Calculated properties

According to PBE, B2 CaPd has a Poisson's ratio (Hill average) of 0.334, a longitudinal speed of sound in a polycrystal of 3.901 km/s, a transverse speed of sound in a polycrystal of 1.946 km/s and an elastic Debye temperature of 231.9 K.
According to PBEsol, rock salt SrTe (Fm-3m, No. 225) ((110) in-plane biaxial strain of +2.4%) has a Poisson's ratio (Hill average) of 0.230, a longitudinal speed of sound in a polycrystal of 3.484 km/s, a transverse speed of sound in a polycrystal of 2.063 km/s and an elastic Debye temperature of 203.8 K.
According to PBEsol, B1 KH has a Poisson's ratio (Hill average) of 0.199, a longitudinal speed of sound in a polycrystal of 4.432 km/s, a transverse speed of sound in a polycrystal of 2.716 km/s and an elastic Debye temperature of 318.5 K.
According to PBEsol, 3C-SiC (F-43m) (-1.6% uniaxial strain along [110]) has a Poisson's ratio (Hill average) of 0.179, a longitudinal speed of sound in a polycrystal of 12.18 km/s, a transverse speed of sound in a polycrystal of 7.617 km/s and an elastic Debye temperature of 1151 K. When unstrained SiC (3C (β), F-43m) is measured, the Poisson's ratio is 0.14. When unstrained SiC (3C, F-43m) is measured, the Debye temperature is 1200 K. When unstrained SiC (cubic, F-43m) is measured, the longitudinal speed of sound is 11.2 km/s. When unstrained SiC (phase not stated) is measured, the transverse speed of sound is 7.2 km/s (ceramic, armour-grade tile, density 3.155 g/cm3, ultrasonic).
According to PBEsol, α-Sn (Fd-3m) (at 2 GPa) has a Poisson's ratio (Hill average) of 0.314, a longitudinal speed of sound in a polycrystal of 3.700 km/s, a transverse speed of sound in a polycrystal of 1.927 km/s and an elastic Debye temperature of 199.1 K. As measured, Sn (I41/amd) at ambient pressure has a transverse speed of sound of 1.67 km/s (polycrystal, 295 K). As measured, Sn (beta (white tin), I41/amd) at ambient pressure has a Poisson's ratio of 0.33. As measured, Sn (gray, Fd-3m) at ambient pressure has a Debye temperature of 210 K. As measured, Sn (phase not stated) at ambient pressure has a longitudinal speed of sound of 3.32 km/s (plate (bulk) velocity).
According to PBEsol, AuCs (Pm-3m, No. 221) has a Poisson's ratio (Hill average) of 0.273, a longitudinal speed of sound in a polycrystal of 1.858 km/s, a transverse speed of sound in a polycrystal of 1.038 km/s and an elastic Debye temperature of 104.5 K. When it is measured, the Debye temperature is 72 K (CsCl type, from Moessbauer data, at 1 bar, Au-197 Moessbauer).
At the PBEsol level, FeNbSb (F-43m, No. 216) (P = 3 GPa) shows a Poisson's ratio (Hill average) of 0.300, a longitudinal speed of sound in a polycrystal of 5.975 km/s, a transverse speed of sound in a polycrystal of 3.194 km/s and an elastic Debye temperature of 415.1 K. Measurements on FeNbSb (F-43m) at ambient pressure find a Debye temperature of 375 K (polycrystal, calorimetric, C/T vs T² fit below 11 K).
At the LDA level, B1 RbI shows a Poisson's ratio (Hill average) of 0.314, a longitudinal speed of sound in a polycrystal of 2.421 km/s, a transverse speed of sound in a polycrystal of 1.261 km/s and an elastic Debye temperature of 118.1 K. When RbI (Fm-3m) is measured, the Poisson's ratio is 0.298 (rock salt, 300 K, Hill average of measured single-crystal constants, ultrasonic pulse), the longitudinal speed of sound is 2.245 km/s (298 K), the transverse speed of sound is 1.179 km/s (NaCl structure, polycrystal, derived from elastic constants and density, VRH average) and the Debye temperature is 103 K (0 K).
According to PET-OMAD-S (machine-learned potential), zinc blende MgTe has a Poisson's ratio (Hill average) of 0.396, a longitudinal speed of sound in a polycrystal of 3.721 km/s, a transverse speed of sound in a polycrystal of 1.544 km/s and an elastic Debye temperature of 161.5 K.
According to PBEsol, antifluorite Rb2Te has a Poisson's ratio (Hill average) of 0.306, a longitudinal speed of sound in a polycrystal of 2.481 km/s, a transverse speed of sound in a polycrystal of 1.312 km/s and an elastic Debye temperature of 118.5 K.
At the PBE level, cubic BAs (F-43m, No. 216) shows a Poisson's ratio (Hill average) of 0.140, a longitudinal speed of sound in a polycrystal of 7.662 km/s, a transverse speed of sound in a polycrystal of 4.957 km/s and an elastic Debye temperature of 672.0 K. As measured, it has a Poisson's ratio of 0.22 (cubic) and a Debye temperature of 800 K (zincblende).
At the PBEsol level, NaCl-type SrS ((001) in-plane biaxial strain of -1.5%) shows a Poisson's ratio (Hill average) of 0.246, a longitudinal speed of sound in a polycrystal of 5.302 km/s, a transverse speed of sound in a polycrystal of 3.078 km/s and an elastic Debye temperature of 343.7 K.
According to PET-OMAD-S (machine-learned potential), rock-salt PbSe (Fm-3m) has a Poisson's ratio (Hill average) of 0.303, a longitudinal speed of sound in a polycrystal of 3.027 km/s, a transverse speed of sound in a polycrystal of 1.609 km/s and an elastic Debye temperature of 175.3 K. In the lab, PbSe (Fm-3m) shows a Poisson's ratio of 0.28, a longitudinal speed of sound of 3.2 km/s (300 K, ultrasonic pulse-echo), a transverse speed of sound of 1750 m/s (300 K, ultrasonic pulse-echo) and a Debye temperature of 138 K (cubic, single crystal).
According to PBE, B3 AlP has a Poisson's ratio (Hill average) of 0.261, a longitudinal speed of sound in a polycrystal of 7.951 km/s, a transverse speed of sound in a polycrystal of 4.525 km/s and an elastic Debye temperature of 544.0 K. In experiments on it, the Debye temperature is 687 K (300 K).
According to PBEsol, pyrite-type PtSb2 has a Poisson's ratio (Hill average) of 0.283, a longitudinal speed of sound in a polycrystal of 4.341 km/s, a transverse speed of sound in a polycrystal of 2.389 km/s and an elastic Debye temperature of 281.0 K. As measured, it has a Debye temperature of 330 K (pyrite, single crystal, 0 K, calorimetric, approximate).
At the PBEsol level, antifluorite Na2O (P = 5 GPa) shows a Poisson's ratio (Hill average) of 0.271, a longitudinal speed of sound in a polycrystal of 6.747 km/s, a transverse speed of sound in a polycrystal of 3.784 km/s and an elastic Debye temperature of 534.1 K.